Formula	Symmetry	System	Method	Remark	Theoretical band gap [eV]	measured
Sr2AgAuCu2Si4	C222	-	HSE12s	-	0.00	-
In₂B₅N₆P	R3m	on the lattice of Ga2B5N6P	rev-vdW-DF2	-	0.00	-
CaYZn2	Fm-3m	-	DFT (PBEsol)	-	0.00	-
In₃AlP₄	I-42m	-	DFT (PBEsol)	-	1.16	In3AlP4 (alloy, P63mc): band gap 2.05 eV (nanostructure, 300 K, cathodoluminescence)
In₄P₂AsSb	P-4m2	-	sX-LDA	doubtful: the gap is so narrow that the bands may be crossed or inverted	0.09	-
Ba₂CoAl	R3m	-	r2SCAN meta-GGA	-	0.00	-
WMo₂Cr	Imm2	-	HSEsol+SOC	-	0.00	-
Sn₂Ge₂STeSe₂	Pm	-	HSE06 hybrid DFT	-	1.17	-